Calculated properties

| compound | symmetry | functional | remark | result | expt. |
|---|---|---|---|---|---|
| VNaSi2O6 | C2/c, no. 15 | r²SCAN+U | - | pressure coefficient of the band gap dE_g/dP 4.7 meV/GPa; calculated hydrostatic deformation potential of the gap (dE_g/dlnV) -0.58 eV; calculated rate of change of the minimum vertical gap with the natural logarithm of volume -0.55 eV; logarithmic derivative of the magnetic moment with respect to volume 0.15; bulk modulus −V(∂P/∂V) 123 GPa | bulk modulus 114.7 GPa (single crystal, single-crystal XRD in diamond-anvil cell to 11 GPa) |
| InScS3 | P21/m, no. 11 | r²SCAN+rVV10 | - | pressure coefficient of the band gap dE_g/dP -183 meV/GPa; calculated hydrostatic deformation potential of the gap (dE_g/dlnV) 5.20 eV; bulk modulus −V(∂P/∂V) 28.4 GPa | - |
| CeAsO4 | P21/c, no. 14 | r²SCAN+U | - | pressure coefficient of the band gap dE_g/dP -4.3 meV/GPa; calculated hydrostatic deformation potential of the gap (dE_g/dlnV) 0.46 eV; calculated rate of change of the minimum vertical gap with the natural logarithm of volume 0.37 eV; logarithmic derivative of the magnetic moment with respect to volume 0.04; bulk modulus −V(∂P/∂V) 107 GPa | - |
| AgBaB3S6 | Cc, no. 9 | r2SCAN | - | pressure coefficient of the band gap dE_g/dP -61.0 meV/GPa; calculated hydrostatic deformation potential of the gap (dE_g/dlnV) 1.27 eV; calculated rate of change of the minimum vertical gap with the natural logarithm of volume 1.65 eV; bulk modulus −V(∂P/∂V) 20.9 GPa | - |
| Nb6Ba11S28 | P1, no. 1 | r²SCAN+rVV10 | - | pressure coefficient of the band gap dE_g/dP -40.5 meV/GPa; calculated hydrostatic deformation potential of the gap (dE_g/dlnV) 1.76 eV; calculated rate of change of the minimum vertical gap with the natural logarithm of volume 1.43 eV; bulk modulus −V(∂P/∂V) 43.5 GPa | - |
| K2S5 | P212121 | r²SCAN+rVV10 | - | pressure coefficient of the band gap dE_g/dP -35.6 meV/GPa; calculated hydrostatic deformation potential of the gap (dE_g/dlnV) 0.64 eV; calculated rate of change of the minimum vertical gap with the natural logarithm of volume 0.76 eV; bulk modulus −V(∂P/∂V) 17.9 GPa | - |
| TiIn2MgO6 | R3, no. 146 | r2SCAN | - | pressure coefficient of the band gap dE_g/dP 22.6 meV/GPa; calculated hydrostatic deformation potential of the gap (dE_g/dlnV) -3.63 eV; calculated rate of change of the minimum vertical gap with the natural logarithm of volume -3.61 eV; bulk modulus −V(∂P/∂V) 161 GPa | - |
| Kurrol's salt KPO3 | - | r2SCAN | - | pressure coefficient of the band gap dE_g/dP 109 meV/GPa; calculated hydrostatic deformation potential of the gap (dE_g/dlnV) -3.06 eV; calculated rate of change of the minimum vertical gap with the natural logarithm of volume -3.06 eV; bulk modulus −V(∂P/∂V) 28.1 GPa | - |
| ordered Ba0.75Sr0.25C2O4 | P1, no. 1 | r2SCAN | - | pressure coefficient of the band gap dE_g/dP 0.0 meV/GPa; calculated hydrostatic deformation potential of the gap (dE_g/dlnV) 0.00 eV; bulk modulus −V(∂P/∂V) 42.4 GPa | - |
| Li7SbO6 | R3 | r2SCAN | - | pressure coefficient of the band gap dE_g/dP 73.0 meV/GPa; calculated hydrostatic deformation potential of the gap (dE_g/dlnV) -7.18 eV; calculated rate of change of the minimum vertical gap with the natural logarithm of volume -6.44 eV; bulk modulus −V(∂P/∂V) 98.4 GPa | - |
| Cs2Pd3S4 | Fmmm | r²SCAN+rVV10 | - | pressure coefficient of the band gap dE_g/dP -23.9 meV/GPa; calculated hydrostatic deformation potential of the gap (dE_g/dlnV) 0.62 eV; calculated rate of change of the minimum vertical gap with the natural logarithm of volume 0.79 eV; bulk modulus −V(∂P/∂V) 25.9 GPa | - |
| InLaGeS4 | P21, no. 4 | r²SCAN+rVV10 | - | pressure coefficient of the band gap dE_g/dP -193 meV/GPa; calculated hydrostatic deformation potential of the gap (dE_g/dlnV) 4.10 eV; calculated rate of change of the minimum vertical gap with the natural logarithm of volume 0.88 eV; bulk modulus −V(∂P/∂V) 21.2 GPa | - |
| Mo2La2O9 | P1, no. 1 | r2SCAN | - | pressure coefficient of the band gap dE_g/dP 5.4 meV/GPa; calculated hydrostatic deformation potential of the gap (dE_g/dlnV) -0.44 eV; calculated rate of change of the minimum vertical gap with the natural logarithm of volume -0.44 eV; bulk modulus −V(∂P/∂V) 82.5 GPa | - |
| half-Heusler CoTiSb | F-43m, no. 216 | r2SCAN | - | pressure coefficient of the band gap dE_g/dP 9.0 meV/GPa; calculated hydrostatic deformation potential of the gap (dE_g/dlnV) -1.38 eV; calculated rate of change of the minimum vertical gap with the natural logarithm of volume -2.40 eV; bulk modulus −V(∂P/∂V) 154 GPa | - |
| VOF3 | P21/c, no. 14 | r²SCAN+rVV10 | - | pressure coefficient of the band gap dE_g/dP -40.8 meV/GPa; calculated hydrostatic deformation potential of the gap (dE_g/dlnV) 0.86 eV; calculated rate of change of the minimum vertical gap with the natural logarithm of volume 1.41 eV; bulk modulus −V(∂P/∂V) 21.0 GPa | - |
| V4CaO10 | Pmm2, no. 25 | r²SCAN+U | - | pressure coefficient of the band gap dE_g/dP -27.8 meV/GPa; calculated hydrostatic deformation potential of the gap (dE_g/dlnV) 1.16 eV; calculated rate of change of the minimum vertical gap with the natural logarithm of volume 0.99 eV; logarithmic derivative of the magnetic moment with respect to volume 0.22; bulk modulus −V(∂P/∂V) 41.8 GPa | - |
| Ga2FeO4 | I41/amd, no. 141 | r²SCAN+U | - | pressure coefficient of the band gap dE_g/dP 19.5 meV/GPa; calculated hydrostatic deformation potential of the gap (dE_g/dlnV) -3.73 eV; calculated rate of change of the minimum vertical gap with the natural logarithm of volume -4.22 eV; logarithmic derivative of the magnetic moment with respect to volume 0.03; bulk modulus −V(∂P/∂V) 192 GPa | - |
| C8H7BrO | Cc, no. 9 | r²SCAN+rVV10 | - | pressure coefficient of the band gap dE_g/dP -76.9 meV/GPa; calculated hydrostatic deformation potential of the gap (dE_g/dlnV) 0.88 eV; calculated rate of change of the minimum vertical gap with the natural logarithm of volume 0.45 eV; bulk modulus −V(∂P/∂V) 11.5 GPa | - |
| NiMg30CuO32 | P4/mmm, no. 123 | r²SCAN+U | - | pressure coefficient of the band gap dE_g/dP -6.4 meV/GPa; calculated hydrostatic deformation potential of the gap (dE_g/dlnV) 1.08 eV; logarithmic derivative of the magnetic moment with respect to volume 0.02; bulk modulus −V(∂P/∂V) 168 GPa | - |
| NdK2P2S7 | P21/c, no. 14 | r²SCAN+rVV10 | 4f levels left out | pressure coefficient of the band gap dE_g/dP -43.2 meV/GPa; calculated hydrostatic deformation potential of the gap (dE_g/dlnV) 1.03 eV; calculated rate of change of the minimum vertical gap with the natural logarithm of volume 1.00 eV; bulk modulus −V(∂P/∂V) 23.8 GPa | - |
| C24H24I2S2Si2 | P-1, no. 2 | r²SCAN+rVV10 | - | pressure coefficient of the band gap dE_g/dP -207 meV/GPa; calculated hydrostatic deformation potential of the gap (dE_g/dlnV) 2.12 eV; calculated rate of change of the minimum vertical gap with the natural logarithm of volume -1.35 eV; bulk modulus −V(∂P/∂V) 10.3 GPa | - |
| Sr2SiSe2S2 | P21/m, no. 11 | r²SCAN+rVV10 | - | pressure coefficient of the band gap dE_g/dP -68.4 meV/GPa; calculated hydrostatic deformation potential of the gap (dE_g/dlnV) 2.76 eV; bulk modulus −V(∂P/∂V) 40.4 GPa | - |
| SrSi2O5 | Cmce, no. 64 | r2SCAN | - | pressure coefficient of the band gap dE_g/dP 39.9 meV/GPa; calculated hydrostatic deformation potential of the gap (dE_g/dlnV) -5.10 eV; calculated rate of change of the minimum vertical gap with the natural logarithm of volume -5.10 eV; bulk modulus −V(∂P/∂V) 128 GPa | - |
| Au2CaGeSe4 | I222, no. 23 | r²SCAN+rVV10 | - | pressure coefficient of the band gap dE_g/dP -189 meV/GPa; calculated hydrostatic deformation potential of the gap (dE_g/dlnV) 4.99 eV; calculated rate of change of the minimum vertical gap with the natural logarithm of volume 4.96 eV; bulk modulus −V(∂P/∂V) 26.4 GPa | - |